compound; space group; case; theory; result; lab value
magnesium sulphate; No. 63; pressure: 2.5 GPa; DFT-r2SCAN; bulk modulus 92 GPa; MgSO4 (Cmcm): bulk modulus 64.11 GPa (neutron powder diffraction to 6.4 GPa at room temperature)
cesium tetrabromopalladate; No. 139; -; DFT-PBEsol; formation energy from the elements -1.34 eV per atom; -